## ordered ZnS0.4Se0.6 in I-4m2
PET-OMat-S (machine-learned potential) results
volume: 22 Å³ per atom

## KPd2As2 in P4/mmm
PET-OMat-S (machine-learned potential) results
volume: 21 Å³ per atom

## Hf5Zr2N7 in C2/m, at 3 GPa
PET-OMAD-S (machine-learned potential) results
volume: 11 Å³ per atom

## ordered InP0.5As0.5 in P-4m2
PET-OMAD-S (machine-learned potential) results
volume: 27 Å³ per atom

## CoGe2 in Cmce
SevenNet-l3i5 (machine-learned potential) results
volume: 15 Å³ per atom

## HfGeO4 in P-4m2
PBE results
volume: 11 Å³ per atom
experiment: HfGeO4 (I41/a): volume = 10.34 Å³/atom (diffraction)

## Ga6SbAs5 in P3m1, +1.5% biaxial strain in the (11-20) plane
GFN1-xTB (tight binding) results
volume: 25 Å³ per atom

## SnGeSi4 in P3m1
LAK results
volume: 24 Å³ per atom

## TiMoCoAl in F-43m
RPBE results
volume: 15 Å³ per atom

## AlN, -1% uniaxial strain along [0001]
MEAM (force field) results
volume: 10 Å³ per atom
experiment: unstrained AlN (P63mc): volume = 10.43 Å³/atom (diffraction)

## InLiO in P4/mmm
MACE-MPA-0 (machine-learned potential) results
volume: 14 Å³ per atom

## SnSi3O8 in Fmm2
PBE results
volume: 20 Å³ per atom

## SnTe2 in P63mc
r2SCAN+D3(BJ) results
volume: 32 Å³ per atom

## Ba2ZrHfO6 in P4/mmm, at 10 GPa
PBE results
volume: 14 Å³ per atom

## calcite-type AlBO3
PBE results
volume: 8 Å³ per atom
experiment: volume = 7.91 Å³/atom (diffraction)

## ZrNb2V3N6 in P3m1, +2% uniaxial strain along [0001]
PBE results
volume: 10 Å³ per atom

## TiSiC2 in P3m1, +2% biaxial strain in the (0001) plane
LDA results
volume: 12 Å³ per atom

## SnBr4 in P-43m
rev-vdW-DF2 results
volume: 37 Å³ per atom
experiment: SnBr4 (P21/c): volume = 38.96 Å³/atom (diffraction)

## CoNiO2 in R-3m, +2.4% biaxial strain in the (11-20) plane
PBE results
volume: 9 Å³ per atom

## SrSm2MnO5 in P4/mbm
PBE+U results
volume: 14 Å³ per atom

## CoNi3Si8 in Cmmm, +3% uniaxial strain along [001]
MACE-MPA-0 (machine-learned potential) results
volume: 13 Å³ per atom

## Sn3Ge7 in R3m, +1.5% biaxial strain in the (0001) plane
PBEsol results
volume: 28 Å³ per atom

## ordered CdSe0.25Te0.75 in Pmm2, -4.5% biaxial strain in the (100) plane
r²SCAN results
volume: 32 Å³ per atom

## ordered Ta0.5Nb0.5Al3 in P4/mmm, -0.5% biaxial strain in the (001) plane
PBEsol results
volume: 15 Å³ per atom

## TaNbVN3 in P3m1
r²SCAN results
volume: 10 Å³ per atom

## HfGe4SiN8 in C2/m, -1.5% uniaxial strain along [001]
PBEsol results
volume: 10 Å³ per atom

## Al2B2N3As in R3m, at 2 GPa
PBE+D4 results
volume: 10 Å³ per atom

## rock-salt HfN
LDA results
volume: 11 Å³ per atom
experiment: volume = 11.53 Å³/atom (diffraction)

## ScNbZr2F6 in Amm2
rVV10 results
remark: doubtful: the cell's symmetry or starting geometry may have kept it from a lower structure
volume: 16 Å³ per atom

## SrAl2HfO6 in Imm2
MACE-MPA-0+D3(BJ) (machine-learned potential) results
volume: 10 Å³ per atom

## NbW3C4 in Imm2, -1.5% biaxial strain in the (100) plane
MACE-MPA-0 (machine-learned potential) results
volume: 10 Å³ per atom

## Sm6Hf3W4Ni in P63/mmc
PBE results
volume: 23 Å³ per atom